| Formula | Space group | System | Functional | Remark | Result | lab value |
|---|---|---|---|---|---|---|
| HfO₈TiZr₂ | P1̄, #2 | (001) plane strained biaxially by +3% | DFT (r2SCAN) | - | lattice constant a 4.945 Å; lattice constant b 5.902 Å; lattice constant c 5.647 Å; density 5.907 g/cm³; mean distance to the nearest neighbour 2.034 Å; shortest distance from O to its first shell of neighbours 1.960 Å | - |
| BiHf₂KO₆ | Amm2, #38 | (100) plane strained biaxially by -0.75% | PET-OMat-S (machine-learned potential) | - | energy relative to the unstrained cell 1.288 meV/atom; mean in-plane stress, positive in tension -1.973 GPa | - |
| Al₉NbTa₂ | C2/m, #12 | - | DFT-PBE | - | formation energy -0.36 eV/atom | - |
| Al₂LaO₆Y | Imm2, #44 | applied [001]–[100] shear of +5.4% | DFT-PBEsol | - | mean distance to the nearest neighbour 1.974 Å; longest distance from La to its first shell of neighbours 2.984 Å | - |
| Ga₄Mn | Im3̄m, #229 | - | SevenNet-0 (machine-learned potential) | - | volume 17.6 Å³/atom | - |
| rubidium-intercalated graphite (RbC₈) | - | at p = 16 GPa | DFT (r2SCAN) | - | volume 11.1 Å³/atom | - |
| C₃In₂Mn₅ | R3̄m, #166 | - | DFT-PBE | - | formation energy 0.04 eV/atom | - |
| As₃In₄P | I4̄2m, #121 | - | revTPSS | doubtful: so small a gap may close between the k-points | calculated band gap 0.10 eV | - |
| ScIn2GaO6 | R3 | +1.5% biaxial strain in the (0001) plane, other dimensions held | DFT-PBEsol | - | calculated band gap 2.10 eV | - |
| Ir₃Mo₇ | P3m1, #156 | - | DFT-PBE | - | density of states within about 0.2 eV of the Fermi level 0.950 states/eV per atom | - |
| Li4ClI3 | P3m1 | - | MACE-MPA-0+D3(BJ) (machine-learned potential) | - | bulk modulus 16 GPa | - |
| AlBP₂ | C2/m, #12 | at p = 2 GPa | rev-vdW-DF2 | - | density of states within about 0.2 eV of the Fermi level 0.250 states/eV per atom | - |
| h-boron nitride | P6₃/mmc, #194 | ε_[11̄00] = -0.8%, uniaxial | DFT (LDA) | - | volume 8.7 Å³/atom | unstrained BN (P63/mmc): volume 9.04 Å³/atom (diffraction) |
| O₄PTa | Cmmm, #65 | ε_[010] = +3%, uniaxial | DFT-PBEsol | without LO-TO splitting | highest zone-center phonon 773 cm-1 | - |
| Bi₅SbSeTe₈ | - | two-dimensional structure, in-plane ε_xx = ε_yy = -1% | MS2 | - | electron affinity 4.32 eV | - |
| C₂GePb₃ | P6₃mc, #186 | - | DFT-PBEsol | - | formation energy 1.21 eV/atom | - |
| TiSi2O6 | C222 | C222 order with 33% unlike pairs | PBE+U | - | volume 16.0 Å³/atom | - |
| GaN₅Sr₆ | P6₃/mcm, #193 | (0001) plane strained biaxially by +2% | DFT-PBEsol | - | volume 21.1 Å³/atom | unstrained GaN5Sr6 (P63/mcm): volume 20.85 Å³/atom (173 K, diffraction) |
| MoSSe | P6₃mc, #186 | (0001) plane strained biaxially by +0.8% | PBE+D3(BJ) | - | energy relative to the unstrained cell 1.604 meV/atom; mean in-plane stress, positive in tension 1.945 GPa | - |
| GeSi₂ | Cm, #8 | (001) plane strained biaxially by +1.5% | Tersoff (force field) | - | energy relative to the unstrained cell 4.473 meV/atom; mean in-plane stress, positive in tension 2.260 GPa | - |
| CuGaSSe | Cc | at 8 GPa | DFT-PBEsol | - | hole mass (harmonic mean over directions) 0.270 m_e | - |
| AgClO₄Pb₄ | - | two-dimensional structure, in-plane ε_xx = ε_yy = +0.5% | DFT-PBE | - | mean distance to the nearest neighbour 2.307 Å; height between the outermost atoms 5.902 Å; shortest distance from Cl to its first shell of neighbours 2.475 Å; longest distance from Cl to its first shell of neighbours 2.475 Å | - |
| FeNi₃ | R3̄m, #166 | - | DFT-PBE | - | volume 11.1 Å³/atom | FeNi3 (Pm-3m): volume 11.14 Å³/atom (diffraction) |
| Fe12Pt3Pd | I4/mmm | - | AM05 | doubtful: it includes the strain energy of another functional's geometry | formation energy -0.01 eV/atom | - |
| Ag₆GaSb | Pmm2, #25 | ε_[100] = -2.25%, uniaxial | SevenNet-l3i5 (machine-learned potential) | - | energy relative to the unstrained cell 1.029 meV/atom; uniaxial stress, positive in tension -0.813 GPa | - |
| SnSiO4 | Imm2 | - | PBEsol+U | doubtful | hole mass (harmonic mean over directions) 3.286 m_e | - |
| Al₃As₇Ga₄ | Cm, #8 | Cm ordering, 43% unlike pairs | r2SCAN+rVV10 | doubtful: it includes the strain energy of another functional's geometry | energy relative to the Cm order with 48% unlike pairs -0.252 meV/atom | - |
| AlGaIn₂N₄ | Pm, #6 | ε_[010] = -1%, uniaxial | GLLB-SC | - | electron effective mass 0.15 m_e | - |
| indium(II) sulfide (InS) | Pnnm, #58 | (100) plane strained biaxially by +2.4% | MACE-MPA-0 (machine-learned potential) | doubtful: it relaxed to a cell whose proportions differ from the given one's by over 8% | volume 25.1 Å³/atom | unstrained InS (Pnnm): volume 23.29 Å³/atom (diffraction) |
| Al₈SSe₃Te₄ | P3m1, #156 | (0001) plane strained biaxially by -2.4% | PBE+D3(BJ) | - | calculated smallest direct gap 1.252 eV | - |
| zircon-type LuVO4 | I41/amd | +1.5% uniaxial strain along [001] | PET-OMat-S (machine-learned potential) | - | energy relative to the unstrained cell 2.090 meV/atom; uniaxial stress, positive in tension 3.391 GPa | - |
| CCsPTi₂ | P4mm, #99 | - | DFT-PBEsol | - | volume 23.8 Å³/atom | - |